At the HSE06 hybrid DFT level, CsCdCoH<sub>6</sub> [P312, trigonal] (under 12 GPa pressure) shows an average volume per atom of 11.0 Å³ per atom.

At the r2SCAN+D3(BJ) level, Bi<sub>4</sub>S<sub>2</sub>TeSeCl<sub>4</sub> [Cm, monoclinic] shows an average volume per atom of 29.8 Å³ per atom.

At the DFT (PBEsol) level, tetragonal AIS ((001) plane strained biaxially by +1.5%) shows an average volume per atom of 24.0 Å³ per atom. In experiments on unstrained AgInS2 (I-42d), the volume is 24.16 Å³/atom (diffraction).

At the EAM (force field) level, Co7Cu [Imm2] shows an average volume per atom of 11.2 Å³ per atom.

At the DFT (PBEsol) level, Zr8In4Al3Ga [I4/mmm] shows an average volume per atom of 20.0 Å³ per atom.

According to SevenNet-l3i5 (machine-learned potential), FeRu<sub>5</sub>Sn<sub>6</sub> [C2/m, monoclinic] has an average volume per atom of 19.6 Å³ per atom.

According to HSE06 hybrid DFT, Na<sub>4</sub>HF<sub>3</sub> [Pm-3m, cubic] has an average volume per atom of 12.8 Å³ per atom.

At the r2SCAN meta-GGA level, Co<sub>2</sub>NiSn [P4/mmm, tetragonal] (remark: doubtful: it relaxed to a cell whose proportions differ from the given one's by over 8%) shows an average volume per atom of 13.0 Å³ per atom.

At the DFT (PBEsol) level, In<sub>2</sub>Ga<sub>5</sub>Sb<sub>7</sub> [R3m, rhombohedral] shows an average volume per atom of 30.3 Å³ per atom.

At the PET-OMat-S (machine-learned potential) level, Ge<sub>3</sub>Sn<sub>4</sub>C<sub>5</sub> [P3m1, trigonal] shows an average volume per atom of 16.9 Å³ per atom.

At the r2SCAN meta-GGA level, Li<sub>8</sub>ZrSnO<sub>8</sub> [Amm2, orthorhombic] shows an average volume per atom of 10.5 Å³ per atom.

According to r2SCAN meta-GGA, Cs<sub>2</sub>RbSbF<sub>6</sub> [Fm-3m, cubic] has an average volume per atom of 22.7 Å³ per atom.

According to rev-vdW-DF2, trifluoromethyl iodide [Cmc2<sub>1</sub>, orthorhombic] has an average volume per atom of 20.4 Å³ per atom.

According to DFT (PBEsol), Ag<sub>2</sub>SnSiTe<sub>4</sub> [P1, triclinic] (+1.5% uniaxial strain parallel to [010]) has an average volume per atom of 30.0 Å³ per atom.

At the r2SCAN meta-GGA level, rock salt cadmium(II) oxide ((110) plane strained biaxially by +2%) shows an average volume per atom of 13.3 Å³ per atom. Experimentally, unstrained CdO (Fm-3m) has a volume of 12.94 Å³/atom (diffraction).

At the r2SCAN meta-GGA level, PbGe<sub>8</sub>Si<sub>3</sub> [P3m1, trigonal] shows an average volume per atom of 23.4 Å³ per atom.

According to DFT (PBEsol), Cu<sub>3</sub>AsS<sub>3</sub>Se [Aem2, orthorhombic] has an average volume per atom of 18.5 Å³ per atom.

According to r2SCAN meta-GGA, MgCd<sub>4</sub>STe<sub>4</sub> [I-4m2, tetragonal] has an average volume per atom of 32.8 Å³ per atom.

According to DFT (PBEsol), Ni<sub>2</sub>Cu<sub>7</sub>Sn<sub>3</sub> [P3m1, trigonal] (under 5 GPa pressure) has an average volume per atom of 13.1 Å³ per atom.

According to WC, LaVSe<sub>4</sub> [I4<sub>1</sub>/a, tetragonal] has an average volume per atom of 26.3 Å³ per atom.

According to MS-PBEl, HfHgGa<sub>2</sub> [P4/mmm, tetragonal] has an average volume per atom of 18.0 Å³ per atom.

According to r2SCAN+D3(BJ), Na<sub>2</sub>BePbP<sub>2</sub> [P3m1, trigonal] ((0001) plane strained biaxially by -2%) has an average volume per atom of 20.7 Å³ per atom.

According to rMS-RPBEl, TaW2 [Fd-3m] has an average volume per atom of 17.2 Å³ per atom.

According to DFT (PBEsol), AsSbSTe<sub>2</sub> [Imm2, orthorhombic] has an average volume per atom of 26.0 Å³ per atom.

At the r2SCAN meta-GGA level, HfTaW2C4 [C2/m] shows an average volume per atom of 11.1 Å³ per atom.

At the PET-OMat-S (machine-learned potential) level, VMnCo<sub>4</sub>Ga<sub>2</sub> [R-3m, rhombohedral] ((0001) plane strained biaxially by +3%) shows an average volume per atom of 12.5 Å³ per atom.

According to MACE-MPA-0 (machine-learned potential), CoNi<sub>5</sub> [Cmmm, orthorhombic] has an average volume per atom of 10.9 Å³ per atom.

At the HSE06 hybrid DFT level, Al<sub>4</sub>B<sub>2</sub>N<sub>2</sub>As<sub>3</sub>P [P1, triclinic] (under 5 GPa pressure) shows an average volume per atom of 14.2 Å³ per atom.

According to DFT (PBEsol), TaCo<sub>2</sub>Al [Fm-3m, cubic] ((001) plane strained biaxially by +0.5%) has an average volume per atom of 12.9 Å³ per atom.

According to r2SCAN+D3(BJ), C<sub>6</sub>Al<sub>2</sub>Cl<sub>10</sub>N<sub>2</sub>S<sub>4</sub> [P-1, triclinic] (under 6 GPa pressure) (remark: doubtful: the cell isn't fully relaxed) has an average volume per atom of 17.3 Å³ per atom. Experiment gives C6Al2Cl10N2S4 (P-1) at ambient pressure a volume of 22.63 Å³/atom (293 K, diffraction).

According to r2SCAN meta-GGA, LaYFe<sub>2</sub>CSi<sub>2</sub> [Cm, monoclinic] (-1.2% uniaxial strain parallel to [010]) has an average volume per atom of 16.5 Å³ per atom.

According to DFT (PBEsol), chalcopyrite zinc tin arsenide (+1.6% uniaxial strain parallel to [110]) has an average volume per atom of 25.3 Å³ per atom. When unstrained ZnSnAs2 (I-42d) is measured, the volume is 25.04 Å³/atom (diffraction).